{"formula": "VN", "sg": "P63/mmc", "case": "(10-10) surface, 4.8 Å film", "xc": "PBE", "density of electronic states g(E) within roughly 0.2 eV on either side of the Fermi level [states/eV per atom]": 0.912}
{"formula": "fcc Ag", "xc": "LDA", "remark": "doubtful", "density of electronic states g(E) within roughly 0.4 eV on either side of the Fermi level [states/eV per atom]": 0.261}
{"formula": "beta-AgMgSb", "sg": "P4/nmm", "case": "(100) surface, 4.5 Å film", "xc": "PBE", "electron affinity χ [eV]": 3.51}
{"formula": "FeTeS (010)", "sg": "P2_1/c", "case": "5.9 Å thick film", "xc": "PBE", "remark": "doubtful", "electron affinity χ [eV]": 4.51}
{"formula": "AgIn2 intermetallic", "case": "thin (101)-oriented layer, about 9 Å thick, with gold in place of the outermost indium", "xc": "LDA", "remark": "doubtful", "density of electronic states g(E) within roughly 0.2 eV on either side of the Fermi level [states/eV per atom]": 0.408}
{"formula": "Pb3ZrHfSnO9", "sg": "Cm", "xc": "r2SCAN", "remark": "doubtful", "me* [m0]": 0.37}
{"formula": "NaCl-type LuS (110)", "case": "5.6 Å thick film", "xc": "PBE+D3(BJ)", "specific surface energy [J/m^2]": 1.43}
{"formula": "ordered AlP0.5As0.5", "sg": "P1", "xc": "PET-OMAD-S+D3(BJ) (machine-learned potential)", "atomic volume [A^3/atom]": 21.1}
{"formula": "Al4Te2SeS", "case": "sheet", "xc": "LDA", "calculated largest energy gap near the Fermi level [eV]": 1.227, "calculated electronic gap between occupied and empty levels [eV]": 1.227}
{"formula": "Co2ZrSi2", "sg": "I4/mmm", "case": "(100) surface, 7.4 Å film", "xc": "revPBE", "E_vac − EF [eV]": 4.16}
{"formula": "Ge2SiN4", "sg": "I-42d", "xc": "PW91", "calculated largest energy gap near the Fermi level [eV]": 2.374, "calculated electronic gap between occupied and empty levels [eV]": 2.374}
{"formula": "TaNbMo2As8", "sg": "Cm", "xc": "SCAN", "density of electronic states g(E) within roughly 0.4 eV on either side of the Fermi level [states/eV per atom]": 0.301}
{"formula": "ordered Hf0.75Zr0.25N", "sg": "Pm-3m", "case": "C atom occupying a N lattice site (next to 6 Hf), doped with 6.25% carbon", "xc": "PBE", "density of electronic states g(E) within roughly 0.4 eV on either side of the Fermi level [states/eV per atom]": 0.303}
{"formula": "AuAg9InSn intermetallic", "sg": "Pm", "case": "Li atom occupying an Ag lattice site (next to 8 Ag, 2 Au and 2 Sn), 1/18 substitution", "xc": "PBEsol", "energy of substitution [eV]": -0.77}
{"formula": "Nb2CN", "sg": "P4/mmm", "xc": "PBEsol", "remark": "doubtful", "density of electronic states g(E) within roughly 0.4 eV on either side of the Fermi level [states/eV per atom]": 0.450}
{"formula": "Ga2AlP2Sb (11-20)", "sg": "P3m1", "case": "6.1 Å thick film", "xc": "PBE", "specific surface energy [J/m^2]": 0.57}
{"formula": "cobalt nickel silicide (CoNi2Si6)", "sg": "Immm", "case": "(100)-oriented surface, 5.7 Å thick film", "xc": "r2SCAN", "remark": "doubtful: it includes the strain energy of another functional's geometry", "specific surface energy [J/m^2]": 1.72}
{"formula": "spinel ZnGa2O4", "sg": "Fd-3m", "case": "neutral vacancy on the Ga sublattice, 28-atom supercell", "xc": "PBEsol", "net magnetic moment of the simulation cell (spin only) [μ_B]": 3.001, "maximum local spin moment [μ_B]": 0.365}
{"formula": "ordered W0.75Mo0.25 (0001)", "sg": "R-3m", "case": "3.7 Å thick film", "xc": "PBE", "nearest-neighbor distance averaged over all atoms [Å]": 2.477, "film thickness t from the outermost nuclear positions [Å]": 2.274, "shortest interatomic distance d_min [Å]": 2.245}
{"formula": "hafnium zirconium tantalum selenide (HfZrTaSe6)", "sg": "Cm", "case": "2D sheet, number of layers: 2", "xc": "PBE+D3(BJ)", "nearest-neighbor distance averaged over all atoms [Å]": 2.630, "thickness excluding van der Waals radii [Å]": 9.387, "average layer-to-layer distance [Å]": 6.090}
{"formula": "Hg2SeTe", "sg": "P3m1", "case": "(11-20) surface, 8.8 Å film", "xc": "LDA", "electron affinity χ [eV]": 4.61}
{"formula": "rock-salt RbH", "sg": "Fm-3m", "xc": "PBEsol", "mean clamped-ion dielectric constant": 2.957, "mean long-wavelength refractive index": 1.720, "Δn (ne − no)": 0.000}
{"formula": "chromium fluoride (CrF2)", "sg": "P2_1/c", "case": "(010)-oriented surface, 11.6 Å thick film", "xc": "PBE", "remark": "doubtful: it includes the strain energy of another functional's geometry", "specific surface energy [J/m^2]": 0.79}
{"formula": "ordered Mg0.5Zn0.5O", "sg": "Pmc2_1", "case": "Y atom occupying a Mg lattice site, 1/8 substitution", "xc": "AM05", "remark": "doubtful: it includes the strain energy of another functional's geometry", "energy of substitution [eV]": -0.59}
{"formula": "FeGa3", "sg": "P42/mnm", "xc": "PET-OMat-S (machine-learned potential)", "atomic volume [A^3/atom]": 16.1, "experimental value": "volume 16.07 Å³/atom (diffraction)"}
{"formula": "K2PdF4", "sg": "I4/mmm", "case": "(001) surface, 19.2 Å film", "xc": "PET-MAD-S 1.6 (machine-learned potential)", "specific surface energy [J/m^2]": 0.25}
{"formula": "lithium aluminum oxide (LiAlO2)", "sg": "P4_12_12", "case": "(001)-oriented surface, 9.4 Å thick film", "xc": "HSE06", "ionization potential (IP) [eV]": 7.49}
{"formula": "indium gallium aluminum nitride (InGaAl2N4)", "sg": "Cm", "case": "neutral Al antisite on the Ga site, 32-atom supercell", "xc": "PBEsol", "calculated largest energy gap near the Fermi level [eV]": 1.758, "calculated electronic gap between occupied and empty levels [eV]": 1.758}
{"formula": "Cs3K2Cl5", "sg": "P4/mmm", "case": "(110) surface, 8.6 Å film", "xc": "PBE", "specific surface energy [J/m^2]": 0.14}
{"formula": "molybdenum nitride (MoN)", "sg": "P6_3/mmc", "case": "Ti atom occupying a Mo lattice site (site 1 of 2), 1/16 substitution", "xc": "PBEsol", "unit cell dimension a [Å]": 2.828, "cell parameter along the c axis [Å]": 11.27, "average distance from the impurity site to the 6 nearest atoms [Å]": 2.116, "lattice volume change on a per-atom basis [%]": -0.442}
{"formula": "CdZnSSe", "sg": "R3m", "case": "I atom occupying a Se lattice site, 1/7 substitution", "xc": "r2SCAN", "calculated largest energy gap near the Fermi level [eV]": 1.790, "calculated electronic gap between occupied and empty levels [eV]": 0.000, "experimental value": "Cd0.5Zn0.5S0.5Se0.5 (wurtzite, P63mc): band gap 2.43 eV (film, 300 K, optical transmission)"}
{"formula": "Sn2Si3C2Ge3", "sg": "R3m", "case": "(11-20) surface, 3.7 Å film", "xc": "LDA", "electron affinity χ [eV]": 4.55}